| Formula | Symmetry | Case | Functional | V/N [A^3/atom] | expt. |
|---|---|---|---|---|---|
| Sc2Ti2O7 | C2/m | - | r²SCAN+rVV10 | 13.0 | - |
| Y5Ge3 | P6_3/mcm | - | DFT-r2SCAN | 25.2 | - |
| half-Heusler zirconium nickel stannide | - | - | r²SCAN+rVV10 | 18.9 | volume = 19.04 Å³/atom (diffraction) |
| ScZn2Ge | P4/mmm | - | DFT-r2SCAN | 16.4 | - |
| Rb4NaNb5O15 | Pm | - | HSEsol | 13.0 | - |
| GeV2O6 | P4_2/mnm | - | r²SCAN+U | 9.6 | - |
| MgAl2SiN4 | I-42m | - | DFT-HSE06 | 10.5 | - |
| DyTiSbO6 | P312 | - | DFT-r2SCAN | 12.5 | - |
| Mg3MnTe4 | P-3m1 | - | DFT-r2SCAN | 26.0 | - |
| V3AsN | Cmcm | - | DFT-PBEsol | 11.6 | - |
| YGa2 | P6/mmm | - | DFT-PBEsol | 20.2 | volume = 21.10 Å³/atom (diffraction) |
| SrMg3GeN4 | Cm | - | DFT-r2SCAN | 13.1 | - |
| Ca2MnTiO6 | P2_1/c | - | DFT-r2SCAN | 10.7 | - |
| cesium tetrachloroaurate(III) (CsAuCl4) | C2/c | - | rev-vdW-DF2 | 31.3 | - |
| HfZr2N | P6_3/mmc | - | DFT-r2SCAN | 17.8 | - |
| LiY2Si2 | P4/mbm | - | DFT-r2SCAN | 21.6 | - |
| Fe5Nb(PO4)6 | R3 | - | r²SCAN+U | 12.3 | - |
| Mg3AsN | I4/mcm | no spin | r²SCAN+rVV10 | 14.8 | - |
| ZrSn2 | Fddd | - | vdW-DF-cx | 22.3 | - |
| BiPt2Te3 | P-3m1 | - | r²SCAN+rVV10 | 25.4 | - |
| stannic oxide (SnO2) | P-3m1 | - | r²SCAN+rVV10 | 13.2 | SnO2 (P42/mnm): volume = 11.91 Å³/atom (diffraction) |
| Ba2Rh2Sn | Immm | - | r²SCAN+rVV10 | 26.3 | - |
| MgHg2Se3 | Imm2 | - | r²SCAN+rVV10 | 27.9 | - |
| spinel MgRh2O4 | - | - | r²SCAN+U | 11.2 | volume = 11.08 Å³/atom (diffraction) |
| Ni2Ir | Immm | - | DFT-r2SCAN | 12.0 | - |
| Sr4MoO6 | R-3c | - | DFT-r2SCAN | 15.1 | - |
| MgHgTe2 | I-42d | - | r²SCAN+rVV10 | 34.0 | - |
| ordered Sn0.875Ge0.125O2 | Immm | - | DFT-HSE06 | 11.7 | - |
| copper(I) tetracyanoborate (CuBC4N4) | P-43m | - | optB86b-vdW | 15.7 | - |
| Zn2SnSiP4 | I-4 | - | DFT-r2SCAN | 20.7 | - |
| DyCu3S3 | R-3 | - | DFT-r2SCAN | 17.4 | - |
| rubidium niobate (RbNbO3) | P4mm | - | HSEsol | 15.9 | RbNbO3 (P-1): volume = 17.24 Å³/atom (diffraction) |